rhenium antimonide ReSb₄ (P1̄), biaxially strained by -0.5% in the (100) plane | DFT-PBEsol | electronic density of states near the Fermi level (within about 0.2 eV) 0.359 states/eV per atom | E(ε) − E(0) 0.632 meV/atom | avg. in-plane stress (+ = tension) -0.788 GPa
scandium indium oxide ScIn₃O₆ (R3), -1% [112̄0] uniaxial strain | MACE-MPA-0 (machine-learned potential) | atomic volume 12.9 Å³ per atom
NaSi₂N₃ (Cmc2₁), shear strain of +1.12% between the [100] and [001] directions | DFT-PBEsol | avg. NN distance rNN 1.830 angstrom | minimum first-shell coordination distance d_min of Na 2.401 angstrom | largest Na–ligand distance in the first coordination shell 2.593 angstrom
SrFePbBi (I4/mmm) | PW91 (remark: not the ground state) | total magnetic moment per atom 0.63 Bohr magnetons per atom
B2 AlCo (Pm-3m) | PBE+SOC (remark: doubtful) | average vF 2.822 10⁵ m/s
TeBr₂ (P4₂/mnm), 4 GPa | r²SCAN+D3(BJ) | dilatation ΔV/V -20.49 %
β-LiPb | r²SCAN+D3(BJ) | elastic constant C44 18.60 GPa | ν_VRH 0.347 | longitudinal sound speed in the polycrystalline material 2.622 km s⁻¹ | polycrystalline transverse sound velocity 1.268 km s⁻¹ | Debye temperature ΘD from the average sound velocity 152.7 K
ordered AlP₀.₅Sb₀.₅ (R3m) | AM05 (remark: without LO-TO splitting) | highest-frequency Γ mode without LO–TO splitting 412 cm-1
tin zinc oxide SnZnO₂ (P4mm) | rVV10 | electron effective mass m* 0.35 m_0
In₂SbF (P6̄m2), 4 GPa | DFT (LDA) (remark: doubtful) | electronic density of states near the Fermi level (within about 0.2 eV) 0.451 states/eV per atom
ordered GaSe₀.₇₅S₀.₂₅ (P3m1), biaxially strained by -3.6% in the (0001) plane | PBE0@PBE | theoretical energy gap 2.85 eV
Au₂O₃I (R3̄m), 4 GPa | DFT-PBEsol | electronic density of states near the Fermi level (within about 0.4 eV) 0.706 states/eV per atom
lead tin oxide Pb₃SnO (Pm3̄m), cell parameters taken from Ca₃SnO | DFT-PBEsol (remark: doubtful) | electronic density of states near the Fermi level (within about 0.2 eV) 0.298 states/eV per atom
InTe, sheet, on the lattice of InSe | DFT-PBE | conduction band minimum below the vacuum level 3.78 eV
cobalt nickel silicide CoNi₂Si₆ (I4/mmm), +1% biaxial strain in (110), no Poisson relaxation | SevenNet-l3i5 (machine-learned potential) | E(ε) − E(0) 2.696 meV/atom | avg. in-plane stress (+ = tension) 3.173 GPa
intermetallic Fe₇Sn₄ (P6̄m2) | WC | electronic density of states near the Fermi level (within about 0.4 eV) 0.914 states/eV per atom | spin polarisation in the vicinity of the Fermi level -48.18 % | max. atomic spin moment ms 2.466 Bohr magnetons
SnPb2S3 (Immm), +3% biaxial strain in the (001) plane | PET-MAD-S 1.6 (machine-learned potential) | atomic volume 27.0 Å³ per atom
ordered Ga₀.₅Al₀.₅N (P3m1), ordering with P3m1 symmetry, 33% of pairs unlike | PET-OMAD-S (machine-learned potential) | atomic volume 10.9 Å³ per atom
CuC2N2Te2 (C2/m) | r²SCAN+rVV10 (remark: doubtful: it includes the strain energy of another functional's geometry) | formation energy per atom 0.43 eV/atom
NiMo (P-6m2) | rev-vdW-DF2 | electronic density of states near the Fermi level (within about 0.2 eV) 0.984 states/eV per atom | average vF 4.387 10⁵ m/s
I-AuBr | GW (G₀W₀@PBEsol) | theoretical smallest valence-to-conduction band gap at the same k-point 2.367 eV
lanthanum silicide La₅Si₃ (P6₃/mcm) | SevenNet-l3i5 (machine-learned potential) | atomic volume 29.7 Å³ per atom [experiment: La5Si3 (I4/mcm): volume 28.05 Å³/atom (diffraction)]
cobalt selenide CoSe (P6₃/mmc) | DFT-PBE | electronic density of states near the Fermi level (within about 0.2 eV) 1.009 states/eV per atom | average vF 3.369 10⁵ m/s
gold lead tin oxide Au₂PbSnO₄ (P3̄m1) | DFT (LDA) | formation energy per atom -0.83 eV/atom
bismuth telluride Bi₂Te₃ (R3̄m), -2.25% biaxial strain in (0001), no Poisson relaxation | DFT (LDA) (remark: doubtful: the gap is so narrow that the bands may be inverted) | electron effective mass m* 0.07 m_0 [experiment: unstrained Bi2Te3 (tetradymite, R-3m): electron mass 0.58 m_e (density-of-states)]
SrCaNb2O6 (P4/mmm) | LDA+U | density of states at the Fermi level 0.243 states/eV per atom
hafnium silicide HfSi (Cmmm) | DFT (LDA) | atomic volume 16.6 Å³ per atom [experiment: HfSi (Pnma): volume 16.97 Å³/atom (diffraction)]
K2ZrWO6 (P4/mmm) | DFT-PBE | electronic density of states near the Fermi level (within about 0.2 eV) 0.097 states/eV per atom
GaAlBN₃ (P3m1) | PBE+D2 | hole conductivity effective mass (directional harmonic mean) 0.753 m_0
intermetallic Ti₄TaGa₄Al (C2/m), +1% [001] uniaxial strain | DFT-PBE | electronic density of states near the Fermi level (within about 0.2 eV) 0.671 states/eV per atom | E(ε) − E(0) 0.601 meV/atom | longitudinal stress in uniaxial tension (+) or compression (−) 1.486 GPa
scandium titanium aluminum oxide ScTiAl₂O₆ (R3) | DFT-PBEsol | electronic density of states near the Fermi level (within about 0.2 eV) 0.515 states/eV per atom | spin polarisation in the vicinity of the Fermi level 99.99 % | max. atomic spin moment ms 0.812 Bohr magnetons
KTlTeCl₆ (P4₂/mmc) | PET-OMat-S (machine-learned potential) | maximum phonon frequency at Γ (simulation cell) 283.2 cm-1 | ΔE relative to the F4̄3m configuration 0.262 meV/atom